[DFT-r2SCAN] BaPtAs2O8 [C2/m, #12]: static dielectric constant = 10
[DFT-PBEsol] FrCsAt2 [P4/mmm, #123], (001) biaxial strain, ε = -0.8%: static dielectric constant = 8
[DFT-PBEsol] K2AuAs [Cmcm] (remark: doubtful): static dielectric constant = 13
[DFT-r2SCAN] AuSiAs [R3m, #160], ε_[11-20] = -3%, uniaxial: static dielectric constant = 12
[DFT-PBEsol] CsAuSe3 [C2/c, #15], +2.4% shear deformation between [001] and [010] (remark: doubtful): static dielectric constant = 12
[DFT-PBEsol] chalcopyrite ZnGeP2 [I-42d, #122], +1% biaxial strain parallel to (110), zero out-of-plane strain (remark: doubtful): static dielectric constant = 14; vs experiment: unstrained ZnGeP2 (chalcopyrite, I-42d): static permittivity 11.48
[DFT-PBEsol] Ta2O5 [C2/m, #12], (100) biaxial strain, ε = +1%: static dielectric constant = 15; vs experiment: unstrained Ta2O5 (phase not stated): static permittivity 25 (298 K, approximate)
[DFT-PBEsol] Sr6ZrO8 [Fm-3m, #225], +4.5% [111] uniaxial strain, lateral dimensions fixed: static dielectric constant = 18
[AM05] CsH [P63/mmc]: static dielectric constant = 9
[DFT-r2SCAN] K2CaSnGeS4 [Cm, #8]: static dielectric constant = 26
[DFT-PBEsol] Ca2ZnO3 [Pnma, #62]: static dielectric constant = 15
[DFT-PBEsol] InGa4N5 [Imm2, #44] (remark: doubtful): static dielectric constant = 12
[DFT-PBEsol] WN2 [P-6m2, #187]: static dielectric constant = 14
[DFT-r2SCAN] rutile GeO2, -2.25% biaxial strain parallel to (110), zero out-of-plane strain: static dielectric constant = 12; vs experiment: unstrained GeO2 (P42/mnm): static permittivity 14.5 (single crystal, in the basal plane, infrared reflectance)
[DFT-r2SCAN] RbCN [Pmmn], on the lattice of KCN: static dielectric constant = 4
[DFT-PBEsol] Al2SiGeP2 [Cm, #8] (remark: doubtful): static dielectric constant = 12